In experiments on AgSbTe2 (P4/mmm), the volume is 27.91 Å³/atom (293 K, diffraction). Within GAM, monoclinic silver antimony telluride (C2/m) is found to have a cell volume per atom of 31.9 Å^3/atom.
Experimentally, undoped ZrSiO4 (I41/amd) has a band gap of 7.1 eV (estimate from synchrotron-excited luminescence spectra). Within MS-PBEl, Li substituting for Zr in ZrSiO4 (I41/amd) (1 in 6) is found to have a calculated maximum bandgap in the neighbourhood of the Fermi energy of 4.414 eV and a calculated E<sub>gap</sub> (HOMO-LUMO) of 0.000 eV.
tetragonal Y<sub>4</sub>InS<sub>3</sub> (I4/mmm) was studied in PET-MAD-S 1.6 (machine-learned potential), where its heat of formation equals -1.80 eV/atom.
Within r²SCAN, hexagonal MgIn<sub>2</sub>As<sub>2</sub> (P6<sub>3</sub>/mmc) is found to have a heat of formation of -0.41 eV/atom.
A (10-10) film of Ca3PtAl3Sn2 (about 12 Å thick (on the ordered crystal's own axes), with Mg for the outermost Ca) was studied in r²SCAN, where its mean density of states in a window of roughly ±0.2 eV centred on E<sub>F</sub> equals 0.351 states/eV per atom.
MgPbSn2Te4 (P2/m) was studied in PBE0, where its calculated maximum bandgap in the neighbourhood of the Fermi energy equals 0.864 eV and its calculated E<sub>gap</sub> (HOMO-LUMO) equals 0.864 eV.
Within r2SCAN-L, a neutral vacancy on the P sublattice (V<sub>P</sub>) (9-fold site) in hexagonal CaRu<sub>6</sub>P<sub>4</sub> (P-6m2) (supercell size: 33 atoms) is found to have a mean density of states in a window of roughly ±0.4 eV centred on E<sub>F</sub> of 0.775 states/eV per atom.
Within HSE, Co replacing Mg (Co<sub>Mg</sub>) in cubic magnesium peroxide (Pa-3) (1 of 16 replaced) is found to have a cell length a of 4.834 angstrom, an average nearest-neighbor distance at the 6-coordinate dopant site of 2.085 angstrom and a lattice volume change on a per-atom basis of 0.056 %.
Within r²SCAN, a neutral vacancy on the Au sublattice (V<sub>Au</sub>) in tetragonal BaCaMgAu<sub>2</sub> (I-4m2) (pure-element reservoirs, 25-atom supercell) is found to have a formation energy of 1.77 eV.
rhombohedral YInSe<sub>3</sub> (R3c) was studied in GGA-PBEsol (remark: doubtful), where its static k value equals 22.1.
Ti replacing Nb (Ti<sub>Nb</sub>) in cubic Nb<sub>2</sub>Ru<sub>6</sub>B (Fm-3m) (1 of 8 replaced) was studied in r2SCAN+SOC, where its ΔE<sub>sub</sub> equals -0.11 eV.
Within LDA, La3Fe2N3P2 (I4/mmm) is found to have a mean density of states in a window of roughly ±0.2 eV centred on E<sub>F</sub> of 0.402 states/eV per atom.
A (100) film of BaPtAuBi2 (about 10 Å thick (on the ordered crystal's own axes)) was studied in GGA-PBEsol, where its cell length a equals 4.887 angstrom, its b-axis lattice constant equals 10.98 angstrom, its average nearest-neighbour interatomic distance equals 2.865 angstrom and its separation of the outermost nuclei along the surface normal equals 8.288 angstrom.
Within HSE, the (100) surface of PdAg3 (Pmmn) (9.3 Å film) is found to have a calculated bandgap energy of 0.00 eV.
Within GGA-PBEsol, the (100) face of schreibersite (Fe<sub>2</sub>NiP) (8.9 Å thick film) is found to have a specific surface energy of 2.46 J/m².
A (100) thin film of Co<sub>2</sub>PtNi<sub>3</sub>Al<sub>6</sub> (thickness ≈ 12 Å, indexed as {102} in the underlying tetragonal cell, Ru substituted for the outermost Co) was studied in HSE12 (remark: doubtful), where its work function Φ equals 4.78 eV.